Calculated properties

| crystal | space group | system | method | remark | valence band maximum below the vacuum level [eV] | experimental value |
|---|---|---|---|---|---|---|
| Pt₄TeS₃Se₄ | - | freestanding sheet | DFT-HSE06 | doubtful | 6.28 | - |
| Cd₂AsBr(112̄0) slab | P3m1 | 4.4 Å film | DFT-HSE06 | - | 5.96 | - |
| rock salt BaS(110) slab | Fm3̄m | 4.4 Å film | DFT-PBE | - | 3.92 | BaS (cubic, Fm-3m): ionisation energy = 4.9 eV (298 K, photoelectric threshold) |
| 1T-HfS₂ | P3̄m1 | freestanding sheet, 3 layers | HSE06@PBE | - | 6.86 | - |
| SnMgO2 | Aem2 | sheet, 1 layer | DFT (LDA) | - | 5.49 | - |
| InAlO3 | R3c | (11-20) surface, 10.3 Å film | DFT-PBEsol | - | 6.65 | - |
| orthorhombic GeS | Pnma | sheet, 4 layers | DFT (LDA) | - | 5.11 | GeS (orthorhombic layered, Pnma): ionisation energy = 5.74 eV (XPS) |
| m-HfO₂(001) slab | - | 5.3 Å film | DFT-r2SCAN | - | 7.42 | - |
| tetragonal SrHfO3 | I4/mcm | (100) surface, 5.7 Å film | DFT-PBEsol | - | 5.36 | - |
| BiSb3S3Te3 | Cm | sheet, 1 layer | DFT (LDA) | doubtful | 5.91 | - |
| NaSnP | P63mc | (11-20) surface, 3.9 Å film | TPSS | - | 3.80 | - |
| cubic CdS(110) slab | F4̄3m | 10.5 Å film | HSE06@PBE | - | 6.64 | CdS (phase not stated): ionisation energy = 6.7 eV (single crystal, (110) face, 1x1 surface) |
| Si₃N₄ | - | (0001)-oriented slab, about 7 Å thick, with As for the outermost N | HSE06@PBE | - | 5.86 | - |
| BiSb₃Se₂Te₄ | - | freestanding sheet | HSEsol | - | 5.48 | - |
| BiSbSeTe₂ | R3m | freestanding sheet, 1 layer | r²SCAN+D3(BJ) | doubtful | 5.13 | - |
| GaAs(110) slab | - | 10.1 Å film | DFT-r2SCAN | - | 5.17 | ionisation energy = 5.5 eV (zinc blende, single crystal, (110) face, cleaved in UHV) |
| GeSi₅(112̄0) slab | P3m1 | 3.9 Å film, hydrogen-capped | DFT-PBE | - | 5.10 | - |
| wurtzite CdO(112̄0) slab | P6₃mc | 7.3 Å film | HSEsol | - | 6.90 | - |
| YSc₄N₅(001) slab | I4/m | 4.6 Å film | DFT-PBE | - | 3.19 | - |
| lautite (CuAsS) | Pnma | (100) slab, 11.3 Å film | DFT-PBE | - | 4.32 | - |
| In2MoO6 | P42/mnm | (001) surface, 4.8 Å film | DFT-PBEsol | - | 5.00 | - |
| wurtzite ZnSe(101̄0) slab | P6₃mc | 13.8 Å film | LAK | - | 5.97 | ZnSe (F-43m): ionisation energy = 6.76 eV |
| ScAgP₂S₆ | P3̄1c | freestanding sheet, 2 layers | DFT-HSE06 | - | 6.78 | - |
| Ga₃As₂Sb(010) slab | Imm2 | 18.8 Å film | PBE+D3(BJ) | - | 4.56 | - |
| MgCdTe2 | R3m | (11-20) surface, 4.6 Å film | PBE+D4 | - | 5.62 | - |
| In₂GaAl₃P₃As₃(010) slab | Cm | 12.1 Å film | DFT-r2SCAN | - | 5.49 | - |
| sinoite (Si₂N₂O) | - | (010) slab, 11.1 Å film | DFT-PBEsol | - | 6.63 | - |
| LaYO3 | P3m1 | (11-20) surface, 7.6 Å film | HSE06@PBE | - | 5.37 | - |
| LaY₄N₅(112̄0) slab | R3̄m | 7.0 Å film | HSE06+D3(BJ)-ATM | - | 3.11 | - |
| ordered Sb₂Se₀.₅Te₂.₅ | C2/m | freestanding sheet, 1 layer | PBE+D3(BJ) | - | 4.86 | - |
| MgGeO₃(100) slab | C2/m | 18.5 Å film | DFT-PBEsol | - | 7.93 | - |
| InAlSbBi(112̄0) slab | R3m | 6.9 Å film | DFT-HSE06 | - | 4.84 | - |